We ran r2SCAN on CaDyNi₄ in F4̄3m, no. 216 and found that its volume is 14.8 Å³/atom. We ran r2SCAN on DyLaRu₂Si₂ in P4/nmm, no. 129 and found that its density is 7.56 g/cm³, its energy above competing phases is -1 meV/atom and its states at Fermi level is 0.59 per eV per atom. We ran G0W0 from r²SCAN on GaLiO₄Sn in P4₁22, no. 91 and found that its theoretical band gap by G0W0 is 5.54 eV. When rock salt zinc sulfide in Fm3̄m, no. 225 is calculated with a fit to the RPA's screening (on r²SCAN's bands), the inverse range of the screening is 1.36 Å⁻¹. We ran r2SCAN on the (001) surface of AcTlSi in Imma (remark: perhaps lowered by a distortion) and found that its surface energy is 0.63 J/m2. When Si: silicon with 1 Ga added and 3 Si removed, structure d5f296 is calculated with our DFT code (PBEsol), the energy from the start is -0.52 eV. We ran PBE on the Al Σ5(310) STGB with B–Mg co-segregation and found that its boundary energy is -0.092 J/m², its work of separation is 1.71 J/m², its segregation energy is -0.444 eV per solute and its segregation energy of the least bound solute is -0.231 eV. When Tl knocked out of InP at +2% strain is calculated with VASP (LDA), the displacement threshold is 9.22 eV, the least electron energy that displaces is 556 keV, the energy of the Frenkel pair is 4.75 eV and the pair's relaxation volume is -3.76 Å³. When Br₆CaCs₂ in P2/m, no. 10 is calculated with r²SCAN+rVV10, the magnetic moment is 0.00 μB/atom. We ran our DFT code (PBE) on Rh/Ir/Ru(0001) under −0.2% strain at 190 °C and found that its d-band centre is -1.94 eV, its lowest exchange energy with the second layer is 0.09 eV, its CO adsorption energy is -1.97 eV and its C-O stretch of atop CO is 2035 cm⁻¹. We ran r²SCAN+rVV10 on AsITe in P3m1, no. 156 and found that its formation energy is -0.12 eV/atom. When VV⁰ (side C) in cubic SiC at strain ε = (+2, +2, +2)% is calculated with r²SCAN with broken-symmetry determinants, the zero-spin state above the triplet is 0.084 eV. When Au₃BaCs₂Sn₂ in R3̄m, no. 166 (spin polarisation off) is calculated with PBE, the volume is 38.8 Å³/atom. In the lab, N2TeTh2 (I4/mmm) shows a volume of 21.81 Å³/atom (diffraction). We ran r²SCAN+rVV10 on N₂TeTh₂ in I4/mmm, no. 139 and found that its volume is 21.9 Å³/atom. We ran our DFT code (PBEsol) on Ge: the Ge(001) surface with 3 O and 2 H added, structure c8385b and found that its energy from the start is -2.79 eV. When Cs₄LiO₄Si in P1̄, no. 2 is calculated with PBE, the volume is 40.8 Å³/atom. We ran our DFT code (r²SCAN) on GaAs grown in a hydrogen ambient (10^−1 bar, 950 °C, anion share 0.45) with Be at a doping level of 10^19.21 cm⁻³ and given a post-growth anneal at 550 °C and found that its log10 of the holes per cm³ is 19.21, its acceptor level is 0.0202 eV, its log10 of the compensating charge per cm³ is 13.23 and its supersaturation is -0.808 eV. When LiTlZn2S4 in I-4 is calculated with HSE06, the theoretical least direct gap is 2.19 eV. We ran r2SCAN on the (001) surface of DyLuS₃ in Pnma, no. 62 and found that its surface energy is 0.87 J/m2. Experimentally, Ga2TeSe2 (I41md) has a volume of 28.26 Å³/atom (diffraction). We ran HSE06+D3 on Ga2TeSe2 in I41md and found that its volume is 27.1 Å³/atom. When F₃InSn in R3c, no. 161 is calculated with optB86b-vdW, the theoretical band gap is 2.69 eV. When ZnTe, doped with 10^19.66 cm⁻³ P, grown at 1000 °C with anion share 0.22 is calculated with HSE (33% exact exchange) defect and phase energies in mass action, the log10 of the solubility per cm³ is 19.68 and the supersaturation is -0.0107 eV. We ran VASP (PBEsol) on WS2, doped with 10^20.4 cm⁻³ Nb, grown at 1100 °C with anion share 0.65 (remark: an upper limit) and found that its log10 of the compensating charge per cm³ is 12. When BaCuSb in P4/nmm, no. 129 is calculated with r2SCAN, the magnetic moment is 0.00 μB/atom.